DFT results

Within PBEsol, rock salt ScSb in #225 (at 3 GPa) is found to have a unit-cell parameter a of 5.735 angstrom, a calculated density of 5.872 g/cm^3, a mean distance to the closest neighbouring atom of 2.867 angstrom, a min. Sc–1NN distance of 2.867 angstrom, a longest Sc–X distance (X = first-shell neighbor) of 2.867 angstrom and a volume change of -3.796 %. Experiment gives ScSb (Fm-3m) at ambient pressure a = 5.859 Å (diffraction). Within PET-OMat-S (machine-learned potential), fluorite CaF2 (at 2 GPa) is found to have a volume per atom of 13.7 Å^3/atom. In experiments on CaF2 (Fm-3m) at ambient pressure, the volume is 13.59 Å³/atom (diffraction). Within PBEsol, Ti2Li in I4/mmm is found to have a DOS within ~0.2 eV of EF of 0.780 states/eV per atom, a mean Fermi speed of 2.992 10⁵ m/s, a direction-averaged ωp of 3.599 eV, an unscreened plasma energy in the basal plane of 3.526 eV, a c-axis Drude plasma frequency of 3.739 eV and an orientationally averaged ρλ figure of merit of 14.33 10⁻¹⁶ Ω m². Within PBEsol, hexagonal ZnS (+2.4% uniaxial strain along [0001]) is found to have a shear sound speed (polycrystalline) of 2.867 km s⁻¹ and a Debye temperature ΘD from the average sound velocity of 354.8 K. In experiments on unstrained ZnS (F-43m), the transverse speed of sound is 2.776 km/s (295 K, Voigt-Reuss-Hill average of measured elastic constants). In experiments on unstrained ZnS (β (cubic), F-43m), the Debye temperature is 340 K (single crystal). Within rev-vdW-DF2, TaPd2 in Immm is found to have a calculated bandgap of 0.00 eV. Within revPBE, ScAuGa in P63mc is found to have a volume per atom of 19.1 Å^3/atom. GaAl3Sb4 in #115 was studied in GLLB-SC, where its calculated direct band gap equals 1.510 eV. WSi3C4 in P3m1 was studied in PBEsol, where its bulk modulus equals 230 GPa. TaMo2Pt in #131 was studied in r2SCAN, where its DOS within ~0.2 eV of EF equals 1.083 states/eV per atom. AgCuSn2 in #156 was studied in PBEsol, where its volume per atom equals 20.2 Å^3/atom. Within LAK, MgZnTe2 in P-4m2 (-4.5% biaxial strain in the (001) plane, other dimensions held) is found to have a calculated direct band gap of 2.530 eV. Within PBEsol, VZrC2 in #166 is found to have a DOS within ~0.2 eV of EF of 0.433 states/eV per atom, a mean Fermi speed of 4.098 10⁵ m/s, a direction-averaged ωp of 4.520 eV, an unscreened plasma energy in the basal plane of 4.193 eV, a c-axis Drude plasma frequency of 5.110 eV and an orientationally averaged ρλ figure of merit of 11.22 10⁻¹⁶ Ω m². Within MACE-MPA-0 (machine-learned potential), HgF2 in Fm-3m (at 1.5 GPa) is found to have a volume per atom of 15.0 Å^3/atom. Experiment gives HgF2 (Fm-3m) at ambient pressure a volume of 14.17 Å³/atom (diffraction). Mo2Al3 in #139 was studied in PET-OMat-S (machine-learned potential), where its volume per atom equals 15.5 Å^3/atom. Within MACE-MPA-0 (machine-learned potential), TiSiO4 in #119 (remark: doubtful: the cell's symmetry or starting geometry may have kept it from a lower structure) is found to have a bulk modulus of 105 GPa. Within PBEsol on HSE06 bands+SOC, wurtzite AlN in #186 (+1% biaxial strain in the (0001) plane) is found to have an orientation-averaged electron mobility at room temperature of 767.8 cm²/(V s), a mean mobility of electrons parallel to the strained plane at room temperature of 908.0 cm²/(V s), a μe,⊥(300 K) along the strain-plane normal of 487.3 cm²/(V s), a direction-averaged hole drift mobility at room temperature of 77.42 cm²/(V s), a μp (∥ strained plane, avg., 300 K) of 33.43 cm²/(V s) and a μp normal to the strained plane at room temperature of 165.4 cm²/(V s). As measured, unstrained AlN (P63mc) has an electron mobility of 426 cm²/(V s). As measured, unstrained AlN (wurtzite, P63mc) has a hole mobility of 14 cm²/(V s) (highest value). Within SCAN, Li3Ga2 in #166 (remark: doubtful: it includes the strain energy of another functional's geometry) is found to have a formation energy from the elements of -0.36 eV/atom. InBN2 in #115 (-1% biaxial strain in the (110) plane) was studied in GW (G₀W₀@PBE), where its calculated direct band gap equals 1.607 eV. Within PBEsol, Cd2ZnS3 in #156 is found to have a C33 of 115.5 GPa, a C44 of 17.70 GPa, a ν_VRH of 0.357, a longitudinal wave velocity of the polycrystalline aggregate of 4.456 km s⁻¹, a shear sound speed (polycrystalline) of 2.103 km s⁻¹ and a Debye temperature ΘD from the average sound velocity of 248.2 K. Within PET-OMAD-S (machine-learned potential), CaZn5 in #191 is found to have a volume per atom of 16.7 Å^3/atom. Within r2SCAN, cubic BAs in F-43m (+3% biaxial strain in the (001) plane) is found to have a calculated direct band gap of 2.929 eV. Experimentally, unstrained BAs (F-43m) has a smallest direct gap of 4.12 eV (298 K, ellipsometry). cubic AlP (+2% uniaxial strain along [111], other dimensions held) was studied in PBEsol, where its mean distance to the closest neighbouring atom equals 2.380 angstrom, its min. Al–1NN distance equals 2.380 angstrom and its longest Al–X distance (X = first-shell neighbor) equals 2.397 angstrom. Within PBE+D3(BJ), rutile GeO2 in #136 (-3.6% biaxial strain in the (001) plane, other dimensions held) is found to have a strain energy of 40.75 meV per atom and a mean biaxial stress (tension positive) of -20.38 GPa. Within MACE-MPA-0 (machine-learned potential), TaNb2N3 in #189 is found to have a formation energy from the elements of -1.09 eV/atom.